Within r2SCAN+rVV10, B₄Mg₃Sn₂ (P3̄m1, no. 164) is found to have a ΔE_f of -0.09 eV per atom. Ge2Nb3Te5 (Pm-3m) was studied in r²SCAN, where its mass density equals 7.66 g/cc, its ΔE vs. competing phases equals 217 meV atom⁻¹, its cohesive energy (E_coh) equals 4.15 eV per atom and its total DOS at the Fermi energy equals 0.37 per eV per atom. AgAlTe₄Zn₂(110) (Pmn2₁, no. 31) was studied in r²SCAN, where its surface formation energy equals 0.22 J m-2. Within the study of adsorption in HSE06 (starting from r2SCAN+rVV10's structures), I₃Re(110) (P2₁/m, no. 11) (slab: large) is found to have an adsorption energy E_ads of CO calculated with the HSE06 hybrid functional of -0.41 eV. Within a learned potential, on a structure that the potential relaxed and DFT didn't, TlBi (Cmcm) is found to have an equilibrium volume V_0 from ML force field relaxation only (no DFT relaxation) of 30.19 Å^3/atom, a MLIP formation energy (MLIP-relaxed structure, no DFT relaxation) of -0.019 eV per atom and a ML-potential decomposition energy (negative if stable, structure relaxed by the potential and not by DFT) of 14 meV atom⁻¹. Within r2SCAN+U, CoO₁₀P₂Ti₂ (P2₁/c, no. 14) is found to have a shear modulus μ of 57 GPa and a Young modulus of 145 GPa. Within r2SCAN+rVV10, B₁₂BiPbSc₇ (Pmm2, no. 25) is found to have a magnetic moment per atom of 0.00 μB/atom. Within r2SCAN+U+rVV10, CuSi2O5 (Pnma) (remark: the magnetic order is undecided) is found to have a magnetic moment per atom of 0.12 μB/atom. The (110) surface of B2SO6 (I-42m) was studied in r2SCAN+rVV10, where its surface formation energy equals 0.22 J m-2. Within r²SCAN, CuAu-I-type IrMn is found to have a shear modulus μ of 151 GPa and a Young modulus of 370 GPa. Within HSE06, LuY3Ti4O14 (R-3m) is found to have a calculated minimum direct band gap of 4.51 eV. O₆PbTi₂ (C2/m, no. 12) was studied in r2SCAN+U, where its calculated energy band gap equals 1.43 eV. Ag₇Bi₈CsF₃₂(100) (Imm2, no. 44) was studied in r²SCAN, where its surface formation energy equals 0.43 J m-2. Within PBEsol, PtSnY (F4̄3m, no. 216) is found to have a magnetic moment per atom of 0.00 μB/atom. IrSiTa (Pnma, no. 62) was studied in r²SCAN, where its V/N equals 14.7 Å^3/atom. In experiments on IrSiTa (Pnma), the volume is 14.64 Å³/atom (diffraction). LuNi₈Pd₁₀ScTi₄(201) (P4/mmm, no. 123) (nonmagnetic calculation) was studied in r²SCAN, where its surface formation energy equals 2.14 J m-2.